At the PBEsol level, HfZr3O8 in C2/m shows a formation energy from the elements of -3.51 eV atom⁻¹.

According to PBE, HgV2P4O14 in P-1 (-3% biaxial strain in the (010) plane, other dimensions held) has a net magnetization of 0.12 μ_B/atom.

According to PBE+D3(BJ), S₃Se₃Sn₂Ti in P3m1 (remark: doubtful: the gap is so narrow that the bands may be inverted) has a hole eff. mass (directional harmonic avg.) of 0.176 m₀.

According to GW (G0W0 from PBE), ordered Sn₀.₅Ge₀.₅O₂ in Pnc2 has a calculated band gap Eg of 2.88 eV.

At the PBE level, ordered Hf₀.₂₅Ti₀.₇₅N in P4/mmm (-1.5% (100) biaxial strain) shows an electronic density of states near the Fermi level (within about 0.2 eV) of 0.409 states/eV per atom, an E_strained − E_unstrained of 8.136 meV per atom and an average of the two in-plane principal stresses (tension taken as positive) of -8.659 GPa.

According to PBE+SOC, CuPt-ordered InAs₀.₅Sb₀.₅ (remark: doubtful) has an electronic density of states near the Fermi level (within about 0.2 eV) of 0.035 states/eV per atom.

As measured, unstrained HgGa2Se4 (defect chalcopyrite, I-4) has a = 5.715, c = 10.78 Å (298 K). As measured, unstrained HgGa2Se4 (tetragonal, I-4) has a density of 6.185 g/cm³ (X-ray density). According to r2SCAN, defect chalcopyrite mercury selenogallate (-2% (001) biaxial strain) has a length of lattice vector a of 5.695 angstrom, a c of 11.09 angstrom, a crystallographic density Dx of 6.056 g/cc, a mean NN distance of 2.454 angstrom, a smallest first-neighbour distance of gallium of 2.418 angstrom and a first-shell Ga bond distance (max.) of 2.427 angstrom.

When Ag3Sb (Pmm2) at ambient pressure is measured, the volume is 18.93 Å³/atom (diffraction). At the LDA level, Ag₃Sb in Pm-3m (under 5 GPa pressure) shows a volume per atom of 17.3 Å^3/atom.